{"compound": "CrNi6Sn", "space_group": "P4/mmm", "system": "uniaxial [001] strain of +1%", "method": "DFT-r2SCAN", "density of states within about 0.2 eV of the Fermi energy [states/eV per atom]": 0.991, "spin polarisation near the Fermi level [%]": 49.62, "maximum spin magnetic moment on a single atom [Bohr magnetons]": 2.619, "elastic strain energy [meV per atom]": 0.552, "uniaxial tensile stress (negative in compression) [GPa]": 1.398}
{"compound": "C5H9NO3S", "space_group": "P1", "system": "P = 3 GPa", "method": "r²SCAN+D3(BJ)", "lowest zone-center optical phonon frequency (negative if imaginary) [cm-1]": 97.66}
{"compound": "silicon diselenide", "space_group": "I4/mcm", "method": "r²SCAN+D3(BJ)", "calculated energy band gap [eV]": 1.95, "measured": "SiSe2 (phase not stated): band gap 2.4 eV"}
{"compound": "C6H2Cl2O4", "space_group": "P21/c", "system": "P = 6 GPa", "method": "PBEsol+D3(BJ)", "calculated smallest direct gap [eV]": 0.401}
{"compound": "SrZnSi", "space_group": "P-6m2", "system": "on the lattice of LaZnSi", "method": "DFT-PBEsol", "density of states within about 0.2 eV of the Fermi energy [states/eV per atom]": 0.410, "⟨v_F⟩ [10⁵ m/s]": 3.718, "Voigt–Reuss–Hill shear modulus [GPa]": 44.88, "Young's modulus E in the Hill approximation [GPa]": 110.9, "C11 [GPa]": 153.1, "C12 [GPa]": 37.24}
{"compound": "Ti2GeN", "space_group": "R-3m", "method": "r²SCAN+SOC", "formation enthalpy [eV per atom]": -1.22}
{"compound": "ordered Mg0.25Cd0.25Zn0.5S", "space_group": "I-42m", "system": "+2.25% biaxial (001) strain at constant perpendicular cell length", "method": "DFT-r2SCAN", "directionally averaged hole effective mass (harmonic mean) [m0]": 0.485, "elastic strain energy [meV per atom]": 9.091, "⟨σ_∥⟩ (tension positive) [GPa]": 3.014}
{"compound": "Ba2CuFeO3S", "space_group": "P4/nmm", "method": "MACE-MPA-0 (machine-learned potential)", "bulk modulus B_0 [GPa]": 84}
{"compound": "CrTi2SiC4", "space_group": "P3m1", "method": "DFT-PBEsol", "maximum spin magnetic moment on a single atom [Bohr magnetons]": 1.690}
{"compound": "Na5CuAs2", "space_group": "R-3m", "method": "DFT-PBEsol", "m_e* [m0]": 0.14}
{"compound": "beta-Mn-type Mo3Al2C", "system": "(110) plane strained biaxially by +1.5%", "method": "DFT-PBEsol", "calculated energy band gap [eV]": 0.00, "measured": "unstrained Mo3Al2C (P4132): band gap 0 eV (a metal, no gap)"}
{"compound": "Mg4Ga2N", "space_group": "I41/amd", "method": "PET-MAD-S 1.6 (machine-learned potential)", "C44 [GPa]": 61.81, "Hill-averaged Poisson ratio": 0.195, "polycrystalline longitudinal sound velocity [km s⁻¹]": 6.142, "polycrystalline transverse sound velocity [km s⁻¹]": 3.780, "Debye temperature derived from elastic moduli [K]": 492.2}